crystal & symmetry & case & theory & remark & result & experiment \\
\hline
UNiSb2 & P4/nmm & - & BEEF-vdW & not the ground state & volume 22.3 Å³/atom & - \\
MnCoNi2B4 & Pm & - & PBEsol & - & density 7.349 g/cm³; mean distance to the nearest neighbour 1.945 Å; lattice constant a 3.936 Å; lattice constant b 2.977 Å; lattice constant c 5.293 Å; β of the conventional cell 90.90 ° & - \\
CuAl4Sb4Te & Cm & - & PET-OMAD-S (machine-learned potential) & - & volume 28.2 Å³/atom & - \\
BeHgZn2Se4 & R3m & - & PBEsol & - & density 6.055 g/cm³; mean distance to the nearest neighbour 2.384 Å; lattice constant a 3.968 Å; lattice constant c 39.59 Å; mean distance from the Se site to its 4 nearest neighbours 2.453 Å & - \\
marcasite FeS2 & Pnnm & -1.2% uniaxial strain along [010] & r²SCAN & - & volume 13.3 Å³/atom & unstrained FeS2 (Pnnm): volume 13.61 Å³/atom (diffraction) \\
SrGe3Te4 & Pm & - & HSE06 & - & energy of formation -0.48 eV/atom & - \\
CsNa2NbSe4 & I-42m & - & PBEsol & without LO-TO splitting & top optical phonon 311 cm-1 & - \\
Cu2HgPbS2Se2 & Fmm2 & on the lattice of Cu2HgGeS2Se2 & r²SCAN & - & mean distance to the nearest neighbour 2.327 Å; mean distance from the Pb site to its 4 nearest neighbours 2.575 Å & - \\
TaNb2MoS8 & Pmm2 & under an applied pressure of 0.5 GPa & r2SCAN+D3(BJ) & - & longest distance from S to its first shell of neighbours 2.474 Å; change in volume -1.074 % & - \\
ZrTiGeSi3 & C2 & +1.2% strain applied along the [001] axis & PET-MAD-S 1.6 (machine-learned potential) & - & volume 15.9 Å³/atom & - \\
ordered Ta2Se0.25S0.75 & I4mm & under an applied pressure of 6 GPa & LDA (VWN) & - & density of states within about 0.4 eV of the Fermi level 0.505 states/eV per atom & - \\
YZrNO2 & I212121 & - & MACE-MPA-0 (machine-learned potential) & - & lowest optical phonon at the zone centre (negative if imaginary) -49.38 cm⁻¹ & - \\
TiPt2S2Se4 & Cm & - & LDA & - & calculated band gap 0.00 eV & - \\
C6H6N2O2Te & P-1 & +2% biaxial strain parallel to (001) & HSE06+D3(BJ) & - & mean electron mass 1.96 m_e & - \\
ReCoIn & I4mm & - & MACE-MPA-0 (machine-learned potential) & - & bulk modulus 158 GPa & - \\
ZnCdTe2 & P-4m2 & +3% uniaxial strain along [110] & RS-DDH & - & calculated smallest direct gap 1.479 eV & - \\
HfSiC2 & P63mc & - & PBEsol & - & calculated band gap 0.95 eV & - \\
Ba4AsTe2I & I4/mmm & - & PBEsol & - & mean electron mass 0.31 m_e & - \\
ZrNiAuSi2 & I-4m2 & - & TM & - & volume 15.0 Å³/atom & - \\
Fe4IrGa5 & P4/mmm & on the lattice of Fe4IrAl5 & MS-B86bl & - & calculated band gap 0.00 eV & - \\
Zn3BeN2O & P4/mmm & - & HSE06 & - & density of states within about 0.2 eV of the Fermi level 0.016 states/eV per atom; shear modulus (Hill average) 45.99 GPa; Young's modulus (Hill average) 125.5 GPa; elastic constant C11 280.3 GPa; elastic constant C12 69.08 GPa; elastic constant C13 102.7 GPa & - \\
HfPtSnS6 & Cm & - & r2SCAN+D3(BJ) & - & volume 21.3 Å³/atom & - \\
La2PbI2 & R-3m & +1% biaxial strain parallel to (001) & M05-2X & - & calculated smallest direct gap 3.129 eV; median energy of the optical transitions 6.087 eV & - \\
rhombohedral BaBiO3 & R-3 & - & PBEsol & - & volume 16.4 Å³/atom & volume 16.52 Å³/atom (diffraction) \\